Simulation summary

Within DFT (PBE), wurtzite GaAs (space group P63mc) (-2.4% biaxial strain in the (0001) plane) (remark: without LO-TO splitting) is found to have a highest-frequency Γ mode without LO–TO splitting of 268 cm^-1. As measured, GaAs (P63mc) has a highest zone-centre phonon of 267 cm⁻¹ (nanostructure, Raman scattering at room temperature).